We ran r²SCAN+D3(BJ)-ATM on VPd6Sb (space group P4/mmm) and found that its mean density of states in a window of roughly ±0.4 eV centred on EF is 0.669 states/eV per atom, its DOS spin polarization near EF is 44.06 % and its largest single-site spin moment (m_max) is 1.904 μ_B. When V2TiO5 (space group Cmcm, orthorhombic) is calculated with PBEsol (remark: without LO-TO splitting), the maximum zone-center phonon frequency (no LO-TO splitting) is 644 cm^-1. When the (110) surface of Cs2RbScF6 (space group Fm-3m) (6.6 Å film) is calculated with LDA, the ionization potential (IP) is 6.85 eV. We ran MACE-MPA-0 (machine-learned potential) on PtPdNi2 (space group R-3m, rhombohedral) and found that its shear modulus (VRH average) is 64.74 GPa, its Hill-averaged Young's modulus is 175.4 GPa, its elastic stiffness c11 is 331.3 GPa, its elastic stiffness c12 is 157.1 GPa, its elastic stiffness c13 is 135.0 GPa and its elastic stiffness c33 is 300.3 GPa. When Sc replacing Sn (ScSn) in Sn2TiO4 (space group P4_2/mbc, tetragonal) (1 in 8) is calculated with PBEsol (remark: doubtful), the net spin magnetization integrated over the cell is 0.269 μ_B and the largest single-site spin moment (m_max) is 0.074 μ_B. We ran r²SCAN on a neutral Sb vacancy (next to 1 Al and 3 Ga) in InGa3AlSb5 (space group P1) (30-atom cell, from the pure elements) (remark: doubtful: it includes the strain energy of another functional's geometry) and found that its energy of formation is 3.69 eV. We ran HSE12s+SOC on a (110)-oriented surface of SnSeTe (space group C2/m, monoclinic) (11.4 Å film) and found that its computed band gap Eg is 0.00 eV. We ran PBEsol on a neutral Ru-site vacancy (VRu) (site 1 of 2) in Y5Ru2Au (space group Fmmm, orthorhombic) (32-atom cell) and found that its mean density of states in a window of roughly ±0.4 eV centred on EF is 0.868 states/eV per atom. We ran HSE06+D3(BJ) on S replacing Te (STe) (site 3 of 3) in HfZr2Se3Te3 (space group P3m1, trigonal) (1 in 12) and found that its energy of substitution is -1.15 eV. We ran PBEsol on a neutral Zn antisite on the Mg site (ZnMg) (next to 8 Mg and 4 Zn) in Mg5ZnIn2 (space group C2/m, monoclinic) (32-atom cell) and found that its mean density of states in a window of roughly ±0.4 eV centred on EF is 0.378 states/eV per atom. When Zn replacing Sc (ZnSc) in YScPd (space group P31m, trigonal) (1 in 9) is calculated with r²SCAN, the length of lattice vector a is 7.057 Å, the unit-cell parameter c is 4.712 Å, the ⟨dNN⟩ (dopant site, 12-fold coordination) is 3.115 Å and the volumetric strain based on volume per atom is -2.068 %. When a (10-10)-oriented surface of Nb3W2Mo4 (space group P-3m1, trigonal) (15.5 Å film) is calculated with r²SCAN, the electron work function is 3.90 eV. When Ta replacing Fe (TaFe) (next to 8 Fe) in D03-ordered triiron aluminide (1 in 24) is calculated with r²SCAN, the mean density of states in a window of roughly ±0.4 eV centred on EF is 0.788 states/eV per atom, the DOS spin polarization near EF is -54.12 %, the net spin magnetization integrated over the cell is 54.1 μ_B and the largest single-site spin moment (m_max) is 2.710 μ_B. We ran r²SCAN on As replacing Si (AsSi) (site 3 of 7) in Sn5Si7 (space group Pmm2, orthorhombic) (1 in 14) and found that its length of lattice vector a is 4.184 Å, its unit-cell parameter b is 4.208 Å, its unit-cell parameter c is 17.69 Å, its ⟨dNN⟩ (dopant site, 4-fold coordination) is 2.586 Å and its volumetric strain based on volume per atom is 0.656 %. We ran HSE12 on the (001) surface of Pt2Cu (space group I4/mmm) (11.2 Å film) and found that its electron work function is 5.91 eV. We ran HSE06 on Y2C3N6 (space group C2/m, monoclinic) and found that its computed band gap Eg is 3.51 eV. Experimentally, bulk Y2Ti2O5S2 (Ruddlesden-Popper type layered perovskite, tetragonal, I4/mmm) has a band gap of 1.9 eV (powder, UV-vis diffuse reflectance spectroscopy). When the (101) surface of Y2Ti2O5S2 (space group I4/mmm) (11.1 Å film) is calculated with PBEsol, the computed band gap Eg is 1.02 eV. We ran HSE06+D3(BJ) on Ga replacing Zn (GaZn) (site 1 of 2) in Sn3ZnO4 (space group Amm2, orthorhombic) (1 in 4) and found that its computed largest energy gap near the Fermi level is 0.844 eV, its computed E_LUMO − E_HOMO is 0.844 eV, its net spin magnetization integrated over the cell is 1 μ_B and its largest single-site spin moment (m_max) is 0.303 μ_B. We ran r²SCAN on a (11-20)-oriented surface of CoPdNi2 (space group R3m, rhombohedral) (7.7 Å film) and found that its net magnetization is 0.96 μB per atom. When Cl replacing Se (ClSe) in Mo2S2SeTe (space group P3m1, trigonal) (1 in 4) is calculated with rev-vdW-DF2, the computed largest energy gap near the Fermi level is 0.278 eV and the computed E_LUMO − E_HOMO is 0.000 eV. We ran rigid-ion Morse (force field) on a (100)-oriented surface of BaSrZr2O6 (space group I-42m, tetragonal) (8.7 Å film) and found that its surface energy per unit area is 1.95 J/m². We ran PBEsol on the (11-20) surface of CoCuAl3 (space group R3m) (4.1 Å film) and found that its net magnetization is 0.31 μB per atom. We ran GAM on a neutral Te-site vacancy (VTe) (site 4 of 8) in Hg5Zn3Te8 (space group P1, triclinic) (32-atom cell, from the pure elements) (remark: doubtful: it includes the strain energy of another functional's geometry) and found that its energy of formation is 0.34 eV. We ran HSE06 on a (101)-oriented surface of MnFe2Ni3 (space group P4/mmm, tetragonal) (4.8 Å film) (remark: doubtful: it includes the strain energy of another functional's geometry) and found that its surface energy per unit area is 1.83 J/m². When neutral interstitial Cu (Cu_i) in ZnIrF6 (space group R-3, rhombohedral) (32-atom cell) is calculated with PBEsol, the mean density of states in a window of roughly ±0.4 eV centred on EF is 0.671 states/eV per atom, the DOS spin polarization near EF is -39.67 %, the net spin magnetization integrated over the cell is 2.999 μ_B and the largest single-site spin moment (m_max) is 0.418 μ_B. We ran r²SCAN+D3(BJ) on a neutral Sb vacancy (site 5 of 5) in BiSb5Se2Te7 (space group P3m1) (45-atom cell, from the pure elements) and found that its energy of formation is 1.54 eV. We ran MACE-MPA-0 (machine-learned potential) on a neutral Fe vacancy in FePtNi2 (space group P4/mmm) (32-atom cell, from the pure elements) and found that its energy of formation is 1.49 eV. When a sheet of CuAsO2 is calculated with HISS, the computed largest energy gap near the Fermi level is 3.890 eV and the computed E_LUMO − E_HOMO is 3.890 eV. When Hf replacing Zr (HfZr) in Zr2FePt9 (space group P4/mmm, tetragonal) (1 in 4) is calculated with PET-OMat-S (machine-learned potential) (remark: not the ground state), the energy of substitution is -0.19 eV. As measured, KN3 (I4/mcm) has a = 6.119, c = 7.102 Å (tetragonal, single crystal, X-ray diffraction) and a density of 2.038 g/cm³. When tetragonal potassium azide is calculated with HSE06, the length of lattice vector a is 6.156 Å, the unit-cell parameter c is 7.175 Å, the volumetric mass density is 1.982 g/cm3, the mean nearest-neighbor separation is 1.629 Å and the average distance between K and its 8 nearest neighbours is 2.993 Å. We ran SevenNet-l3i5 (machine-learned potential) on Ba6Sr2Pd (space group Fm-3m, cubic) and found that its E_form is -0.18 eV/atom. We ran PBEsol on Rb6Tl3As2P (space group C2) and found that its shear modulus (VRH average) is 7.00 GPa, its Hill-averaged Young's modulus is 18.31 GPa, its maximum zone-centre vibrational frequency of the computational cell is 219.8 cm^-1, its energy relative to the composition-weighted average of Rb2TlAs and Rb2TlP in their Amm2 forms is 0.228 meV per atom, its Poisson's ratio νH in the Hill approximation is 0.307 and its polycrystalline P-wave velocity is 2.303 km/s.